Compound, Space group, measured, Theory, Volume [Å³ per atom]
tetragonal Bi1 O8 Sb1 V2, #89, -, DFT-PBEsol, 12.1
rhombohedral Mo1 Rb4 S3 Se1, #160, -, PET-OMat-S (machine-learned potential), 35.4
rhombohedral Al3 Ga1 O6, #148, -, DFT-PBE, 9.1
rocksalt zinc(II) oxide, -, "ZnO (P63mc): volume 11.90 Å³/atom (293 K, diffraction)", PBEsol+D3(BJ), 9.4
hexagonal close-packed aluminum, -, Al (Fm-3m): volume 16.60 Å³/atom (diffraction), PET-OMat-S (machine-learned potential), 16.5
α-quartz germania, #154, volume 13.53 Å³/atom (diffraction), DFT (LDA), 12.4
tetragonal Ge1 O4 Sn1, #113, -, CHGNet 0.3.0+D3(BJ) (machine-learned potential), 11.0
zincblende gallium(III) nitride, -, GaN (P63mc): volume 11.52 Å³/atom (diffraction), DFT-PBEsol, 11.9
FeB-type titanium monosilicide, -, -, DFT-PBEsol, 14.5
monoclinic S5 Sb4 Se1, #8, -, PBE+D3, 25.4
rhombohedral Pb1 S1 Se1 Sn1, #160, -, DFT-PBEsol, 26.0
orthorhombic Cd1 Mg2 O3, #71, -, DFT-PBEsol, 10.7
antifluorite potassium selenide, -, volume 37.69 Å³/atom (diffraction), DFT (LDA), 34.6
fcc lanthanum, #225, volume 37.30 Å³/atom (diffraction), DFT-PBE, 36.8
tetragonal Cu1 O2 Sn1, #99, -, PBE+D3(BJ), 15.3
tetragonal Na1 W7, #115, -, PET-OMAD-S (machine-learned potential), 16.0
monoclinic Bi3 Sb1 Te6, #6, -, SevenNet-0+D3(BJ) (machine-learned potential), 33.0
orthorhombic arsenic, #64, volume 22.13 Å³/atom (diffraction), PBE+D3(BJ), 21.7
trigonal Fe2 Ni1, #164, -, DFT-PBE, 11.6
monoclinic In2 N12 Sc1 Y9, #12, -, PET-OMAD-S (machine-learned potential), 13.7
monoclinic Hf1 Mo2 O8 Ti1, #10, -, SevenNet-0 (machine-learned potential), 11.9
monoclinic Cd2 Hg1 Te3, #6, -, DFT-r2SCAN, 35.4
orthorhombic Ge1 Sn1, #69, -, DFT (LDA), 22.2
orthorhombic As3 Ga5 P2, #44, -, PET-OMAD-S+D3(BJ) (machine-learned potential), 21.0